Relaxed structures from a DFT study of Ce on Zr's site in HfZrO4 (Cmmm)

They can include metastable forms and reference structures, such as a clean host or a free molecule. Learned potentials proposed many of the starting structures, and made any amorphous part.

A periodic cell (CeHf12O48Zr11), relaxed in r2SCAN:
72
Lattice="6.855 -6.8707 0 -6.855 -6.8707 0 0 0 -9.7154" pbc="T T T"
O 0.031 -12.423 -8.099
Zr 0 -10.303 -8.099
O -3.425 -9.076 -8.099
O 3.428 -8.957 -8.099
O -0.029 -8.188 -8.099
Ce -3.422 -6.872 -8.1
Zr 3.431 -6.872 -8.099
O -0.031 -5.553 -8.099
O 3.43 -4.786 -8.099
O -3.423 -4.668 -8.1
Zr 0.001 -3.43 -8.099
O 0.034 -1.317 -8.098
O -1.344 -10.322 -6.48
O 1.347 -10.293 -6.481
Hf 3.43 -10.27 -6.466
Hf 0.023 -6.867 -6.467
O 2.089 -6.869 -6.478
O 4.771 -6.872 -6.477
Hf 6.839 -6.867 -6.466
O 1.348 -3.453 -6.481
Hf 3.43 -3.478 -6.467
O -1.344 -3.418 -6.48
O -4.809 -6.869 -6.358
O -2.04 -6.872 -6.357
O -0.027 -12.414 -4.854
Zr 0.004 -10.304 -4.858
O -3.427 -8.997 -4.866
O 0.03 -8.197 -4.856
Zr 3.431 -6.872 -4.853
O 0.029 -5.544 -4.854
O -3.424 -4.746 -4.865
Zr 0.004 -3.434 -4.857
O -0.024 -1.326 -4.855
O 3.428 -8.973 -4.845
Zr -3.425 -6.874 -4.821
O 3.43 -4.77 -4.844
Hf -3.425 -10.294 -3.24
O -1.345 -10.29 -3.241
O 1.349 -10.322 -3.241
O -4.792 -6.87 -3.241
O -2.059 -6.872 -3.241
Hf 0.017 -6.871 -3.239
O 2.089 -6.871 -3.241
O 4.77 -6.872 -3.241
Hf 6.842 -6.871 -3.239
Hf -3.425 -3.449 -3.241
O -1.344 -3.449 -3.241
O 1.349 -3.42 -3.241
Zr -3.427 -6.87 -1.662
O -0.026 -12.414 -1.628
Zr 0 -10.305 -1.623
O -3.427 -8.997 -1.617
O 3.428 -8.973 -1.638
O 0.032 -8.197 -1.628
Zr 3.428 -6.872 -1.627
O 0.03 -5.543 -1.629
O 3.429 -4.77 -1.639
O -3.425 -4.746 -1.617
Zr 0.001 -3.435 -1.624
O -0.024 -1.326 -1.627
O -4.81 -6.87 -0.124
O -2.039 -6.873 -0.128
O -1.344 -10.321 -0.002
O 1.347 -10.292 -0.001
Hf 3.427 -10.266 -0.015
Hf 0.021 -6.867 -0.012
O 2.089 -6.87 -0.004
O 4.771 -6.873 -0.005
Hf 6.839 -6.867 -0.013
O 1.347 -3.452 -0.001
Hf 3.428 -3.474 -0.016
O -1.344 -3.418 -0.002

A periodic cell (CeHf12O48Zr11, charge +2), relaxed in r2SCAN with forces of up to 0.36 eV/Å left:
72
Lattice="6.855 -6.8707 0 -6.855 -6.8707 0 0 0 -9.7154" pbc="T T T"
O -1.417 -10.264 -9.701
O 1.308 -10.23 -9.694
Hf 6.783 -6.941 -9.696
O 2.147 -6.808 -9.677
O -4.646 -7.362 -9.605
O -4.05 -8.501 -8.853
O 0.063 -12.437 -8.126
Zr -0.044 -10.316 -8.096
O 3.429 -8.881 -8.07
O -0.055 -8.178 -8.087
Zr 3.512 -6.807 -8.07
O -0.193 -5.593 -8.061
O -3.489 -4.595 -8.111
O 3.44 -4.621 -8.101
Zr -0.049 -3.455 -8.101
O -0.031 -1.346 -8.069
Ce -2.995 -6.653 -8.022
O -1.42 -10.262 -6.483
O 1.308 -10.267 -6.483
Hf -6.762 -6.871 -6.471
O -4.684 -6.869 -6.49
O 2.168 -6.804 -6.473
O 4.836 -6.809 -6.459
O 1.341 -3.45 -6.504
O -1.387 -3.436 -6.463
Hf 3.383 -10.222 -6.447
Hf 0.123 -6.896 -6.43
Hf 3.382 -3.626 -6.302
O -1.949 -6.939 -6.199
O 0.045 -12.421 -4.855
O -3.481 -9.02 -4.885
O -3.476 -4.76 -4.886
Zr -0.033 -3.441 -4.855
Zr -0.021 -10.31 -4.845
O 3.418 -8.99 -4.8
O 0.1 -8.212 -4.833
Zr -3.495 -6.883 -4.824
Zr 3.518 -6.942 -4.832
O 0.077 -5.545 -4.849
O 3.422 -4.81 -4.791
O 0.032 -1.315 -4.844
O -2.046 -6.88 -3.254
O 2.131 -6.864 -3.255
Hf -3.464 -10.259 -3.221
O -1.369 -10.318 -3.23
O 1.317 -10.341 -3.225
Hf -6.83 -6.865 -3.215
O -4.757 -6.872 -3.191
Hf 0.06 -6.87 -3.242
O 4.81 -6.837 -3.203
Hf -3.469 -3.517 -3.223
O -1.387 -3.495 -3.249
O 1.319 -3.42 -3.236
O -3.426 -8.977 -1.67
O 3.41 -8.964 -1.671
Zr -3.313 -6.87 -1.698
O 3.397 -4.755 -1.654
Zr -0.026 -10.308 -1.608
O 0.08 -8.203 -1.624
Zr 3.413 -6.883 -1.642
O 0.045 -5.563 -1.637
Zr -0.047 -3.465 -1.628
O -0.002 -1.34 -1.617
O 0.112 -12.446 -1.535
O -3.501 -4.771 -1.536
O -1.948 -6.85 -0.183
Hf 3.353 -3.495 -0.108
Hf 3.382 -10.168 -0.009
Hf 0.108 -6.882 -0.018
O 4.795 -6.855 -0.016
O 1.277 -3.592 -0.01
O -1.395 -3.399 -0.004

A periodic cell (CeHf12O48Zr11, charge -2), relaxed in r2SCAN with forces of up to 0.17 eV/Å left:
72
Lattice="6.855 -6.8707 0 -6.855 -6.8707 0 0 0 -9.7154" pbc="T T T"
O 2.116 -6.866 -9.696
O 0.017 -12.416 -8.098
Zr -0.006 -10.299 -8.095
O -3.437 -9.123 -8.095
O 3.446 -8.938 -8.095
O -0.044 -8.178 -8.093
Ce -3.339 -6.866 -8.093
Zr 3.48 -6.866 -8.096
O -0.042 -5.55 -8.095
O 3.445 -4.793 -8.096
O -3.441 -4.609 -8.097
Zr -0.005 -3.43 -8.096
O 0.018 -1.312 -8.097
O -1.349 -10.308 -6.467
O 1.349 -10.277 -6.477
Hf 3.425 -10.264 -6.47
Hf -6.842 -6.864 -6.466
Hf 0.029 -6.864 -6.458
O 2.116 -6.864 -6.489
O 4.781 -6.865 -6.464
O 1.349 -3.454 -6.477
Hf 3.424 -3.47 -6.469
O -1.348 -3.425 -6.468
O -4.829 -6.865 -6.347
O -1.974 -6.864 -6.231
Zr 0.009 -10.294 -4.856
O -3.448 -9.003 -4.858
Zr 3.426 -6.866 -4.853
O -3.448 -4.728 -4.857
Zr 0.009 -3.434 -4.855
O -0.03 -12.408 -4.848
O 3.435 -8.962 -4.838
O 0.088 -8.195 -4.841
Zr -3.458 -6.866 -4.828
O 0.087 -5.534 -4.84
O 3.436 -4.77 -4.837
O -0.03 -1.321 -4.85
O -2.039 -6.866 -3.263
Hf -3.425 -10.292 -3.238
O -1.347 -10.274 -3.242
O 1.355 -10.326 -3.234
O -4.805 -6.865 -3.206
Hf 0.015 -6.865 -3.239
O 2.105 -6.865 -3.243
O 4.768 -6.866 -3.231
Hf 6.846 -6.866 -3.239
O -1.347 -3.454 -3.242
Hf -3.425 -3.437 -3.238
O 1.355 -3.405 -3.233
O -0.043 -12.406 -1.631
Zr 0.004 -10.303 -1.621
O -3.413 -9.003 -1.618
O 3.422 -8.962 -1.638
O 0.076 -8.193 -1.632
Zr -3.401 -6.864 -1.65
Zr 3.43 -6.866 -1.624
O 0.074 -5.536 -1.632
O 3.424 -4.769 -1.638
O -3.411 -4.728 -1.618
Zr 0.003 -3.425 -1.622
O -0.043 -1.323 -1.63
O -4.823 -6.866 -0.176
O -1.97 -6.869 -0.193
O -1.349 -10.311 -0.007
O 1.347 -10.278 0.001
Hf 3.426 -10.263 -0.005
Hf -6.829 -6.865 -0.011
Hf 0.044 -6.865 -0.017
O 4.782 -6.866 -0.019
Hf 3.426 -3.468 -0.006
O -1.349 -3.419 -0.007
O 1.347 -3.45 -0.001

A periodic cell (CeHf12O48Zr11, charge -2, atomic moments summing to 1.7 μB), relaxed in r2SCAN with forces of up to 0.25 eV/Å left:
72
Lattice="6.855 -6.8707 0 -6.855 -6.8707 0 0 0 -9.7154" pbc="T T T"
O 0.033 -12.428 -8.1
Zr 0.001 -10.306 -8.098
O -3.425 -9.15 -8.098
O 3.427 -8.934 -8.099
O -0.029 -8.183 -8.097
Ce -3.424 -6.872 -8.098
Zr 3.43 -6.871 -8.099
O -0.032 -5.558 -8.098
O 3.43 -4.808 -8.099
O -3.422 -4.593 -8.099
Zr 0.002 -3.434 -8.098
O 0.035 -1.313 -8.099
O -1.345 -10.325 -6.474
O 1.351 -10.289 -6.473
Hf 3.429 -10.266 -6.474
Hf 0.01 -6.869 -6.461
O 2.098 -6.869 -6.476
O 4.76 -6.871 -6.478
Hf 6.842 -6.869 -6.465
O 1.351 -3.456 -6.473
Hf 3.429 -3.478 -6.475
O -1.345 -3.415 -6.474
O -4.862 -6.867 -6.273
O -1.993 -6.871 -6.255
Zr 0.002 -10.304 -4.858
O -3.435 -9.008 -4.862
Zr 3.429 -6.871 -4.856
O -3.433 -4.734 -4.861
Zr 0.003 -3.438 -4.858
O -0.06 -12.415 -4.846
O 3.432 -8.965 -4.839
O 0.069 -8.2 -4.845
Zr -3.436 -6.873 -4.832
O 0.067 -5.542 -4.844
O 3.433 -4.777 -4.838
O -0.058 -1.326 -4.846
O -2.05 -6.871 -3.251
Hf -3.425 -10.297 -3.242
O -1.35 -10.279 -3.243
O 1.354 -10.333 -3.24
O -4.801 -6.87 -3.23
Hf 0.016 -6.871 -3.243
O 2.099 -6.87 -3.244
O 4.76 -6.872 -3.239
Hf 6.843 -6.871 -3.239
O -1.349 -3.46 -3.243
Hf -3.425 -3.445 -3.242
O 1.354 -3.41 -3.24
O -0.065 -12.413 -1.637
Zr 0.001 -10.309 -1.625
O -3.419 -9.009 -1.622
O 3.426 -8.965 -1.644
O 0.065 -8.197 -1.637
Zr -3.416 -6.871 -1.65
Zr 3.43 -6.871 -1.627
O 0.062 -5.544 -1.637
O 3.428 -4.777 -1.644
O -3.416 -4.733 -1.621
Zr 0.002 -3.432 -1.625
O -0.063 -1.328 -1.638
O -4.857 -6.87 -0.225
O -1.988 -6.874 -0.21
O -1.346 -10.325 -0.009
O 1.349 -10.288 -0.008
Hf 3.43 -10.264 -0.007
Hf 0.017 -6.87 -0.016
O 2.099 -6.87 -0.005
O 4.762 -6.873 -0.006
Hf 6.851 -6.87 -0.018
O 1.349 -3.456 -0.007
Hf 3.429 -3.475 -0.007
O -1.346 -3.414 -0.009

A periodic cell (CeHf12O48Zr11, charge -4), relaxed in r2SCAN:
72
Lattice="6.855 -6.8707 0 -6.855 -6.8707 0 0 0 -9.7154" pbc="T T T"
O 1.345 -10.296 -9.708
O -1.374 -3.406 -9.686
O 0.017 -12.426 -8.111
Zr -0.023 -10.309 -8.108
O -3.406 -9.128 -8.108
O 3.411 -8.953 -8.107
O -0.035 -8.188 -8.1
Ce -3.472 -6.874 -8.109
Zr 3.402 -6.877 -8.106
O -0.011 -5.555 -8.106
O 3.428 -4.792 -8.11
O -3.428 -4.622 -8.105
Zr 0.013 -3.436 -8.109
O 0.038 -1.314 -8.111
O -1.352 -10.316 -6.47
O 1.348 -10.293 -6.483
Hf 3.435 -10.272 -6.479
Hf -0.011 -6.87 -6.475
O 2.084 -6.873 -6.48
O 4.751 -6.878 -6.504
Hf 6.826 -6.873 -6.475
O 1.375 -3.452 -6.509
Hf 3.431 -3.476 -6.479
O -1.352 -3.412 -6.488
O -4.884 -6.872 -6.322
O -2.009 -6.858 -6.271
O -0.079 -12.418 -4.86
Zr 0.002 -10.3 -4.865
O -3.439 -9.006 -4.866
O 0.058 -8.195 -4.853
Zr 3.434 -6.875 -4.864
O 0.087 -5.541 -4.858
O 3.438 -4.773 -4.85
O -3.456 -4.737 -4.87
Zr 0.044 -3.439 -4.862
O -0.06 -1.329 -4.859
O 3.423 -8.974 -4.848
Zr -3.476 -6.867 -4.824
Hf -3.427 -10.301 -3.251
O 1.356 -10.347 -3.265
O -2.024 -6.866 -3.3
O 2.094 -6.866 -3.263
Hf 6.836 -6.87 -3.253
O -1.368 -3.494 -3.301
O -1.351 -10.285 -3.247
O -4.837 -6.879 -3.204
Hf 0.015 -6.865 -3.245
O 4.751 -6.872 -3.237
Hf -3.426 -3.446 -3.248
O 1.363 -3.401 -3.196
Zr -3.381 -6.88 -1.673
O -0.071 -12.416 -1.645
Zr 0.013 -10.315 -1.633
O -3.398 -9.006 -1.636
O 3.418 -8.973 -1.65
O 0.067 -8.198 -1.641
Zr 3.419 -6.869 -1.633
O 0.028 -5.544 -1.631
O 3.426 -4.771 -1.65
O -3.412 -4.738 -1.63
Zr -0.056 -3.428 -1.637
O -0.113 -1.329 -1.646
O -4.873 -6.88 -0.257
O -2.001 -6.874 -0.143
O -1.353 -10.318 -0.038
Hf 3.423 -10.272 -0.018
Hf 0.003 -6.875 -0.021
O 2.083 -6.87 -0.008
O 4.75 -6.869 -0.001
Hf 6.839 -6.875 -0.026
Hf 3.418 -3.477 -0.024
O 1.355 -3.44 -0.037

A periodic cell (CeHf12O48Zr11, charge -4, atomic moments summing to 1.7 μB), relaxed in r2SCAN with forces of up to 0.23 eV/Å left:
72
Lattice="6.855 -6.8707 0 -6.855 -6.8707 0 0 0 -9.7154" pbc="T T T"
O 1.381 -3.467 -9.702
O -1.381 -3.404 -9.699
O 0.074 -12.429 -8.1
Zr 0 -10.306 -8.099
O -3.385 -9.137 -8.099
O 3.403 -8.943 -8.096
O -0.073 -8.182 -8.096
Ce -3.42 -6.871 -8.098
Zr 3.434 -6.871 -8.099
O -0.069 -5.552 -8.099
O 3.457 -4.799 -8.102
O -3.468 -4.605 -8.098
Zr 0.002 -3.436 -8.1
O 0.071 -1.319 -8.099
O -1.337 -10.341 -6.476
O 1.34 -10.272 -6.47
Hf 3.437 -10.265 -6.47
Hf 0.011 -6.867 -6.464
O 4.807 -6.883 -6.476
Hf 6.841 -6.875 -6.471
O 2.05 -6.847 -6.486
O 1.382 -3.466 -6.496
Hf 3.419 -3.482 -6.475
O -1.376 -3.403 -6.493
O -4.843 -6.893 -6.289
O -2.01 -6.849 -6.261
O -0.028 -12.412 -4.853
Zr 0 -10.304 -4.861
O -3.399 -9.005 -4.87
O -3.464 -4.738 -4.866
O 3.396 -8.972 -4.836
O 0.039 -8.2 -4.849
Zr -3.442 -6.872 -4.824
Zr 3.422 -6.872 -4.848
O 0.043 -5.538 -4.843
O 3.461 -4.77 -4.837
Zr 0.008 -3.437 -4.83
O -0.03 -1.331 -4.848
O -2.055 -6.863 -3.256
Hf -3.418 -10.298 -3.242
O -1.332 -10.281 -3.241
O 1.336 -10.333 -3.242
O -4.796 -6.879 -3.226
Hf 0.017 -6.868 -3.24
O 2.044 -6.86 -3.236
O 4.814 -6.881 -3.244
Hf 6.841 -6.872 -3.243
O -1.413 -3.472 -3.248
Hf -3.434 -3.444 -3.24
O 1.415 -3.4 -3.238
Zr -3.409 -6.87 -1.658
Zr -0.005 -3.432 -1.65
O -0.034 -12.412 -1.632
Zr 0.005 -10.308 -1.621
O -3.388 -9.004 -1.616
O 3.397 -8.972 -1.646
O 0.033 -8.2 -1.631
Zr 3.434 -6.87 -1.635
O 0.035 -5.54 -1.634
O 3.461 -4.769 -1.646
O -3.452 -4.738 -1.613
O -0.037 -1.331 -1.64
O -4.839 -6.891 -0.217
O -2.005 -6.849 -0.196
O -1.336 -10.338 -0.013
O 1.34 -10.272 -0.004
Hf 3.438 -10.261 -0.008
Hf 0.02 -6.867 -0.012
O 2.054 -6.859 -0.002
O 4.811 -6.894 -0.003
Hf 3.422 -3.477 -0.012
Hf -0.004 -0.003 -0.016

A periodic cell (CeHf12O48Zr11, charge -1, atomic moments summing to 0.9 μB), relaxed in r2SCAN with forces of up to 0.25 eV/Å left:
72
Lattice="6.855 -6.8707 0 -6.855 -6.8707 0 0 0 -9.7154" pbc="T T T"
O 0.035 -12.424 -8.099
Zr 0.002 -10.306 -8.099
O -3.426 -9.153 -8.097
O 3.43 -8.933 -8.099
O -0.032 -8.188 -8.098
Ce -3.422 -6.871 -8.099
Zr 3.431 -6.871 -8.099
O -0.031 -5.553 -8.099
O 3.43 -4.808 -8.099
O -3.425 -4.588 -8.1
Zr 0.002 -3.435 -8.099
O 0.034 -1.318 -8.099
O -1.339 -10.328 -6.478
O 1.343 -10.285 -6.478
Hf 3.43 -10.262 -6.476
Hf 0.016 -6.87 -6.459
O 2.093 -6.87 -6.476
O 4.767 -6.871 -6.476
Hf 6.845 -6.87 -6.46
O 1.343 -3.457 -6.478
Hf 3.429 -3.482 -6.475
O -1.339 -3.414 -6.478
O -4.861 -6.865 -6.271
O -1.989 -6.876 -6.269
Zr 0.002 -10.306 -4.856
O -3.428 -9.009 -4.866
Zr 3.43 -6.871 -4.852
O -3.425 -4.734 -4.866
Zr 0.002 -3.435 -4.856
O -0.058 -12.408 -4.845
O 3.43 -8.966 -4.837
O 0.063 -8.205 -4.845
Zr -3.426 -6.872 -4.833
O 0.062 -5.537 -4.845
O 3.43 -4.776 -4.835
O -0.057 -1.333 -4.846
Hf -3.425 -10.294 -3.241
O -1.344 -10.277 -3.241
O 1.349 -10.335 -3.241
O -4.799 -6.872 -3.24
O -2.052 -6.87 -3.241
Hf 0.015 -6.871 -3.241
O 2.09 -6.87 -3.242
O 4.768 -6.871 -3.24
Hf 6.843 -6.871 -3.24
O -1.344 -3.463 -3.241
Hf -3.425 -3.448 -3.242
O 1.348 -3.407 -3.241
O -0.059 -12.407 -1.637
Zr 0.002 -10.306 -1.626
O -3.426 -9.008 -1.617
O 3.428 -8.965 -1.648
O 0.063 -8.204 -1.637
Zr -3.426 -6.87 -1.649
Zr 3.428 -6.871 -1.63
O 0.062 -5.537 -1.637
O 3.429 -4.776 -1.646
O -3.424 -4.733 -1.617
Zr 0.002 -3.435 -1.626
O -0.057 -1.333 -1.636
O -4.861 -6.866 -0.211
O -1.989 -6.876 -0.212
O -1.339 -10.327 -0.004
O 1.343 -10.284 -0.004
Hf 3.43 -10.261 -0.008
Hf 0.015 -6.871 -0.021
O 2.093 -6.871 -0.006
O 4.766 -6.871 -0.008
Hf 6.845 -6.87 -0.022
O 1.343 -3.457 -0.004
Hf 3.429 -3.479 -0.007
O -1.339 -3.413 -0.004

A periodic cell (CeHf12O48Zr11, charge -1, atomic moments summing to 0.9 μB), relaxed in r2SCAN with forces of up to 0.22 eV/Å left:
72
Lattice="6.855 -6.8707 0 -6.855 -6.8707 0 0 0 -9.7154" pbc="T T T"
O 1.339 -10.281 -9.713
O 2.112 -6.88 -9.704
O 0.021 -12.422 -8.1
Zr -0.012 -10.312 -8.097
O -3.449 -9.145 -8.101
O 3.445 -8.945 -8.096
O -0.058 -8.187 -8.094
Ce -3.299 -6.873 -8.103
Zr 3.482 -6.878 -8.096
O -0.049 -5.564 -8.097
O 3.441 -4.81 -8.099
O -3.431 -4.607 -8.095
Zr -0.008 -3.44 -8.098
O 0.021 -1.326 -8.099
O -1.35 -10.323 -6.471
O 1.338 -10.282 -6.48
Hf 3.422 -10.268 -6.47
Hf -6.826 -6.872 -6.468
Hf 0.044 -6.875 -6.455
O 2.112 -6.876 -6.488
O 4.79 -6.873 -6.463
O 1.337 -3.465 -6.479
Hf 3.418 -3.483 -6.477
O -1.346 -3.429 -6.472
O -4.818 -6.861 -6.318
O -1.963 -6.879 -6.229
Zr -0.001 -10.307 -4.856
O -3.439 -9.012 -4.868
Zr 3.433 -6.876 -4.854
O -3.436 -4.738 -4.861
Zr -0.001 -3.441 -4.856
O -0.038 -12.412 -4.847
O 3.428 -8.969 -4.833
O 0.082 -8.209 -4.844
Zr -3.434 -6.877 -4.83
O 0.081 -5.542 -4.842
O 3.426 -4.778 -4.839
O -0.038 -1.334 -4.849
Hf -3.43 -10.299 -3.241
O -1.347 -10.279 -3.241
O 1.346 -10.337 -3.24
O -4.804 -6.876 -3.245
O -2.052 -6.874 -3.238
Hf 0.015 -6.878 -3.243
O 2.1 -6.876 -3.24
O 4.771 -6.876 -3.239
Hf 6.838 -6.874 -3.239
O -1.347 -3.468 -3.24
Hf -3.429 -3.448 -3.239
O 1.345 -3.412 -3.241
Zr -3.442 -6.875 -1.655
O -0.04 -12.41 -1.636
Zr 0 -10.307 -1.624
O -3.441 -9.011 -1.616
O 3.427 -8.976 -1.636
O 0.084 -8.208 -1.639
Zr 3.433 -6.879 -1.625
O 0.083 -5.545 -1.639
O 3.426 -4.78 -1.645
O -3.437 -4.74 -1.615
Zr 0.001 -3.441 -1.625
O -0.036 -1.337 -1.634
O -1.968 -6.886 -0.258
O -4.833 -6.864 -0.179
O -1.348 -10.323 -0.009
Hf 3.424 -10.276 -0.004
Hf -6.834 -6.873 -0.017
Hf 0.041 -6.877 -0.021
O 4.786 -6.875 -0.015
O 1.337 -3.469 -0.001
Hf 3.42 -3.483 -0.009
O -1.347 -3.433 -0.009

A periodic cell (CeHf24O96Zr23), relaxed in r2SCAN with forces of up to 0.13 eV/Å left:
144
Lattice="-13.71 0 0 -6.855 -6.8707 9.7154 -6.855 6.8707 9.7154" pbc="T T T"
O -4.771 0 0.003
O -2.084 0 0.003
Ce -10.28 0 1.619
Zr -3.427 0 1.619
O -15.794 0 3.236
O -4.771 0 3.236
Hf -13.721 0 3.252
Hf -6.843 0 3.252
O -11.662 0.001 3.375
O -8.902 -0.001 3.377
Zr -13.713 -3.434 4.859
Zr -6.852 -3.434 4.859
O -10.283 -2.124 4.867
O -3.428 -2.111 4.853
O -13.732 -1.325 4.868
O -6.833 -1.325 4.869
Zr -17.137 0 4.861
Zr -10.283 -0.001 4.925
O -13.733 1.325 4.868
O -6.833 1.325 4.868
O -10.283 2.124 4.867
O -3.428 2.111 4.853
Zr -13.713 3.434 4.858
Zr -6.852 3.434 4.858
Hf -17.138 -3.439 6.469
O -15.056 -3.441 6.477
O -12.364 -3.429 6.477
Hf -10.283 -3.431 6.486
O -8.201 -3.428 6.477
O -5.509 -3.442 6.478
O -15.795 0 6.477
Hf -13.718 0 6.484
O -11.637 0 6.527
O -8.928 0 6.527
Hf -6.848 0 6.484
O -4.77 0 6.477
Hf -17.138 3.44 6.468
O -15.056 3.442 6.477
O -12.364 3.429 6.477
Hf -10.283 3.43 6.485
O -8.201 3.429 6.477
O -5.509 3.442 6.477
O -13.688 -5.546 8.086
O -6.878 -5.546 8.086
O -10.283 -4.76 8.101
O -17.138 -4.747 8.087
Zr -13.708 -3.437 8.096
Zr -6.858 -3.436 8.095
O -17.138 -2.103 8.076
O -10.283 -2.114 8.108
O -13.716 -1.324 8.101
O -6.849 -1.324 8.101
Zr -17.138 0 8.095
Zr -10.283 0 8.13
O -13.716 1.324 8.101
O -6.849 1.324 8.101
O -17.138 2.103 8.075
O -10.283 2.114 8.109
Zr -13.707 3.437 8.095
Zr -6.858 3.437 8.095
O -17.138 4.747 8.087
O -10.283 4.76 8.101
O -13.687 5.546 8.085
O -6.877 5.546 8.085
O -19.218 -3.427 9.71
Hf -17.138 -3.401 9.699
O -15.057 -3.426 9.71
O -12.366 -3.443 9.723
Hf -10.283 -3.44 9.72
O -8.2 -3.442 9.722
Hf -20.558 0 9.717
O -18.482 0 9.712
O -15.793 0 9.712
Hf -13.717 0.001 9.717
O -11.635 0 9.73
O -8.93 0 9.73
O -19.218 3.427 9.71
Hf -17.138 3.401 9.699
O -15.057 3.427 9.709
O -12.366 3.443 9.722
Hf -10.283 3.441 9.719
O -8.2 3.443 9.722
O -20.524 -5.553 11.335
O -13.754 -5.553 11.335
O -10.282 -4.763 11.335
O -17.137 -4.667 11.334
Zr -20.556 -3.434 11.335
Zr -13.72 -3.433 11.335
O -17.138 -2.088 11.335
O -10.283 -2.114 11.335
O -20.557 -1.323 11.335
O -13.718 -1.323 11.335
Zr -17.137 -0.001 11.335
Zr -10.283 0 11.335
O -20.557 1.324 11.335
O -13.719 1.324 11.335
O -17.138 2.088 11.335
O -10.282 2.114 11.335
Zr -20.556 3.435 11.335
Zr -13.72 3.435 11.335
O -17.138 4.666 11.335
O -10.283 4.763 11.335
O -20.523 5.554 11.335
O -13.753 5.554 11.335
O -21.91 -3.442 12.947
O -12.366 -3.443 12.947
O -22.64 0 12.94
O -11.635 0 12.94
O -21.91 3.443 12.947
O -12.366 3.443 12.947
O -19.218 -3.428 12.96
Hf -17.138 -3.402 12.971
O -15.057 -3.426 12.96
Hf -10.283 -3.441 12.95
Hf -20.558 0.001 12.953
O -18.482 0.001 12.958
O -15.793 0 12.958
Hf -13.717 0.001 12.953
O -19.218 3.426 12.96
Hf -17.138 3.399 12.971
O -15.057 3.427 12.96
Hf -10.283 3.44 12.95
Zr -10.283 0 14.54
O -17.138 -2.103 14.594
O -10.283 -2.114 14.561
O -20.559 -1.324 14.568
O -13.716 -1.324 14.568
Zr -17.138 -0.001 14.576
O -20.559 1.325 14.569
O -13.716 1.325 14.569
O -17.137 2.102 14.594
O -10.283 2.114 14.561
O -22.638 0 16.143
O -11.637 0 16.142
Hf -20.558 0 16.186
O -18.48 0 16.193
O -15.795 0 16.193
Hf -13.718 0 16.186
Zr -23.993 0.001 17.744
Zr -17.138 0 17.809
O -25.372 0.001 19.294
O -22.612 -0.001 19.292
Hf -20.553 0 19.419
Hf -13.721 0 19.419
